Task: estimate the HSE06 result for Ag2GeS2Se (Cmc21).
Answer: calculated smallest direct gap 1.507 eV

Q: What does HSE06 give for a (010)-oriented CsTl₄I₅ surface (No. 71) (thickness t = 10.6 Å)?
A: The calculated smallest direct gap is 3.422 eV.

Task: estimate the HISS result for a (001)-oriented AgBS₂ surface (No. 4) (thickness t = 14.2 Å).
Answer: calculated smallest direct gap 2.536 eV

Q: What does HSE06 give for Cs₂AgBiCl₆ (No. 87)?
A: The calculated smallest direct gap is 3.994 eV.

Task: estimate the HISS result for YNbN₂ (No. 194).
Answer: calculated smallest direct gap 0.979 eV

Task: estimate the PBEsol result for Cs2AgRhF6 (Fm-3m).
Answer: calculated smallest direct gap 1.234 eV

Task: estimate the HISS result for the (010) surface of YbBr2 (Pbca) (13.5 Å film).
Answer: calculated smallest direct gap 3.915 eV

Task: estimate the HSE06 result for a (110)-oriented AuSn₄Sb₃ surface (No. 31) (thickness t = 12.0 Å).
Answer: calculated smallest direct gap 0.553 eV

Task: estimate the HISS result for the (11-20) surface of Cd2Zn3S2Se3 (R3m) (4.0 Å film).
Answer: calculated smallest direct gap 3.620 eV

Task: estimate the TASK result for a (11-20)-oriented ordered In₀.₆Al₀.₄Sb surface (No. 160) (thickness t = 9.0 Å).
Answer: calculated smallest direct gap 1.809 eV

Task: estimate the HSE06+D3(BJ) result for ZnRe₂O₈ (No. 164).
Answer: calculated smallest direct gap 5.379 eV

Task: estimate the vdW-DF2 result for Sr₂CaI₆ (No. 12).
Answer: calculated smallest direct gap 3.800 eV

Q: What does HSE12 give for a slab cut parallel to the (10-11) plane of SrO (approx. thickness 15 Å, S instead of the outermost O)?
A: The calculated smallest direct gap is 2.627 eV.

Q: What does PBEsol give for a (010)-oriented Al₆PAs₅ surface (No. 8) (thickness t = 12.0 Å)?
A: The calculated smallest direct gap is 1.434 eV.

Task: estimate the r2SCAN result for ordered Ga₀.₈Al₀.₂As (No. 8).
Answer: calculated smallest direct gap 1.247 eV
Experiment gives Ga0.8Al0.2As (alloy, F-43m) a band gap of 1.7 eV (film, host layers of quantum well solar cell).

Q: What does HSE06 give for a (001)-oriented wolframite-type MgMoO₄ surface (No. 13) (thickness t = 9.8 Å)?
A: The calculated smallest direct gap is 4.694 eV.
Experiment gives bulk MgMoO4 (C2/m) a band gap of 4.97 eV (single crystal, optical absorption edge).

Q: What does LDA give for a (100)-oriented MgCd₂S₂Se surface (No. 44) (thickness t = 4.1 Å)?
A: The calculated smallest direct gap is 2.237 eV.

Task: estimate the HSE06 result for the (100) surface of Mg2Cd3Se2Te3 (I-4m2) (4.5 Å film).
Answer: calculated smallest direct gap 2.696 eV

Task: estimate the HSE06 result for a (110)-oriented Bi₃InTe₆ surface (No. 36) (thickness t = 9.6 Å).
Answer: calculated smallest direct gap 1.491 eV

Task: estimate the HISS result for a slab cut parallel to the (001) plane of Pb₂O₃ (approx. thickness 9 Å, Ge instead of the outermost Pb).
Answer: calculated smallest direct gap 0.763 eV

Task: estimate the r2SCAN result for the (110) surface of HgZnO2 (I-42d) (3.5 Å film).
Answer: calculated smallest direct gap 2.290 eV

Q: What does HSE06 give for a slab cut parallel to the (010) plane of MgCdZnTe₃ (slab thickness of about 9 Å, surface indexed in the ordered cell)?
A: The calculated smallest direct gap is 2.816 eV.

Task: estimate the BEEF-vdW result for a (110)-oriented ScCuSe₂ surface (No. 12) (thickness t = 11.1 Å).
Answer: calculated smallest direct gap 1.281 eV

Q: What does HSE06 give for a (100)-oriented Mg₂AgAlSe₄ surface (No. 121) (thickness t = 5.9 Å)?
A: The calculated smallest direct gap is 2.327 eV.